{"formula": "Fe11Si5", "sg": "Pm-3m, No. 221", "case": "vanadium on the Si site (site 1 of 3), doped with 20% vanadium", "xc": "DFT (PBEsol)", "a-axis lattice constant [Å]": 5.526, "average bond length at the dopant site (8 nearest neighbors) [Å]": 2.392, "ΔV/V (per-atom volumes) [%]": 1.310}
{"formula": "Pb2SeTe", "sg": "P2/m, No. 10", "xc": "DFT (r2SCAN)", "a-axis lattice constant [Å]": 7.774, "cell length b [Å]": 4.494, "lattice constant c [Å]": 11.02}
{"formula": "Zr3Pd5", "sg": "P4/mmm", "xc": "DFT (r2SCAN)", "a-axis lattice constant [Å]": 3.461, "lattice constant c [Å]": 11.73, "crystal density [g/cm^3]": 9.526, "average nearest-neighbor distance [Å]": 2.797, "average nearest-neighbor distance around Zr (CN = 14) [Å]": 3.044}
{"formula": "MoNbO4", "sg": "I-4m2, No. 119", "xc": "DFT (r2SCAN)", "a-axis lattice constant [Å]": 3.979, "lattice constant c [Å]": 8.541}
{"formula": "Li2RbSbBr6", "sg": "R-3, No. 148", "case": "Cd on the Sb site, 1 out of 4", "xc": "DFT (r2SCAN)", "a-axis lattice constant [Å]": 6.901, "lattice constant c [Å]": 24.83, "average bond length at the dopant site (6 nearest neighbors) [Å]": 2.787, "ΔV/V (per-atom volumes) [%]": -1.350}
{"formula": "D019 Ir3W", "case": "Y on the W site, doped with 16.7% yttrium", "xc": "DFT (r2SCAN)", "a-axis lattice constant [Å]": 5.538, "lattice constant c [Å]": 4.436, "average bond length at the dopant site (12 nearest neighbors) [Å]": 2.818, "ΔV/V (per-atom volumes) [%]": 1.971}
{"formula": "NaMnO4", "sg": "P21/c", "xc": "DFT (r2SCAN)", "a-axis lattice constant [Å]": 5.679, "cell length b [Å]": 8.354, "lattice constant c [Å]": 8.907, "expt.": "a = 5.73 Å (single crystal, single-crystal X-ray diffraction, on the paper's own axes)"}
{"formula": "NiIrTa2Si4", "sg": "Pm, No. 6", "xc": "DFT (r2SCAN)", "a-axis lattice constant [Å]": 5.963, "cell length b [Å]": 2.911, "lattice constant c [Å]": 6.631, "crystal density [g/cm^3]": 10.46, "average nearest-neighbor distance [Å]": 2.443, "average nearest-neighbor distance around Ir (CN = 6) [Å]": 2.470}
{"formula": "IrCoCuSi", "sg": "F-43m", "xc": "DFT (r2SCAN)", "a-axis lattice constant [Å]": 5.723}
{"formula": "Cd6MgSeTe6", "sg": "R3m, No. 160", "case": "Zn on the Cd site (site 4 of 6), doped with 16.7% zinc", "xc": "hybrid DFT (HSE06)", "a-axis lattice constant [Å]": 4.540, "lattice constant c [Å]": 78.02, "average bond length at the dopant site (4 nearest neighbors) [Å]": 2.719, "ΔV/V (per-atom volumes) [%]": -2.698}
{"formula": "Tc2P3", "case": "thin film exposing the (100) face, ~10 Å thick", "xc": "DFT (PBEsol)", "a-axis lattice constant [Å]": 3.069, "cell length b [Å]": 8.928, "average nearest-neighbor distance [Å]": 2.347, "thickness excluding van der Waals radii [Å]": 8.744}
{"formula": "Zn2YBaGe2", "sg": "P63/mmc, No. 194", "case": "Ag on the Zn site, 1 out of 12", "xc": "DFT (r2SCAN)", "a-axis lattice constant [Å]": 4.279, "lattice constant c [Å]": 17.96, "average bond length at the dopant site (3 nearest neighbors) [Å]": 2.557, "ΔV/V (per-atom volumes) [%]": 0.438}
{"formula": "AlTi3C", "sg": "R-3m, No. 166", "case": "Cl on the C site, 1 out of 7", "xc": "DFT (r2SCAN)", "a-axis lattice constant [Å]": 5.944, "lattice constant c [Å]": 7.285, "average bond length at the dopant site (6 nearest neighbors) [Å]": 2.245, "ΔV/V (per-atom volumes) [%]": 2.702}
{"formula": "HfTiCr4", "sg": "F-43m", "xc": "DFT (r2SCAN)", "a-axis lattice constant [Å]": 6.943}
{"formula": "Heusler TiCu2In", "sg": "Fm-3m", "xc": "DFT (r2SCAN)", "a-axis lattice constant [Å]": 6.205, "expt.": "a = 6.222 Å (diffraction)"}
{"formula": "CoRuZrSc", "sg": "P4mm, No. 99", "case": "Hf on the Sc site, 1 out of 8", "xc": "DFT (r2SCAN)", "a-axis lattice constant [Å]": 3.211, "lattice constant c [Å]": 6.413, "average bond length at the dopant site (14 nearest neighbors) [Å]": 2.962, "ΔV/V (per-atom volumes) [%]": 0.182}
{"formula": "post-perovskite magnesium metagermanate", "case": "As on the Ge site, 1 out of 6", "xc": "DFT (r2SCAN)", "a-axis lattice constant [Å]": 2.835, "cell length b [Å]": 9.387, "lattice constant c [Å]": 6.976, "average bond length at the dopant site (6 nearest neighbors) [Å]": 1.982, "ΔV/V (per-atom volumes) [%]": 2.060}
{"formula": "RuLa2Si", "sg": "R3m, No. 160", "xc": "DFT (r2SCAN)", "a-axis lattice constant [Å]": 4.215, "lattice constant c [Å]": 23.34}
{"formula": "Ni6InGa", "sg": "P4/mmm", "xc": "DFT (PBEsol)", "a-axis lattice constant [Å]": 3.626, "lattice constant c [Å]": 7.145, "crystal density [g/cm^3]": 9.488, "average nearest-neighbor distance [Å]": 2.494, "average nearest-neighbor distance around Ga (CN = 12) [Å]": 2.502}
{"formula": "NbN (niobium(III) nitride)", "sg": "I41md, No. 109", "xc": "DFT (r2SCAN)", "a-axis lattice constant [Å]": 2.905, "lattice constant c [Å]": 10.31, "crystal density [g/cm^3]": 8.168, "average nearest-neighbor distance [Å]": 2.219, "shortest nearest-neighbor distance [Å]": 2.219, "expt.": "NbN (phase not stated): density = 8470 kg/m³"}
{"formula": "Al6CuRu3", "sg": "C2, No. 5", "case": "Mn on the Cu site, 1 out of 4", "xc": "DFT (r2SCAN)", "a-axis lattice constant [Å]": 4.336, "cell length b [Å]": 14.35, "lattice constant c [Å]": 4.335, "average bond length at the dopant site (14 nearest neighbors) [Å]": 2.751, "ΔV/V (per-atom volumes) [%]": -0.466}
{"formula": "LaYbS3", "sg": "Cmcm", "xc": "DFT (r2SCAN)", "remark": "doubtful: two programs disagree under PBEsol", "a-axis lattice constant [Å]": 3.924, "cell length b [Å]": 12.65, "average nearest-neighbor distance [Å]": 2.696, "average nearest-neighbor distance around S (CN = 2) [Å]": 2.675, "expt.": "a = 3.924, b = 12.632, c = 9.514 Å (diffraction, on the paper's own axes)"}
{"formula": "tetragonal barium molybdate(VI)", "case": "Mn on the Mo site, 1 out of 4", "xc": "DFT (r2SCAN)", "a-axis lattice constant [Å]": 5.554, "lattice constant c [Å]": 12.86, "average bond length at the dopant site (4 nearest neighbors) [Å]": 1.644, "ΔV/V (per-atom volumes) [%]": -1.351}
{"formula": "Mg2BaP2O8", "sg": "P-3, No. 147", "xc": "hybrid DFT (HSE06)", "a-axis lattice constant [Å]": 5.334, "lattice constant c [Å]": 8.084, "crystal density [g/cm^3]": 3.134, "average nearest-neighbor distance [Å]": 1.678, "average nearest-neighbor distance around P (CN = 4) [Å]": 1.532}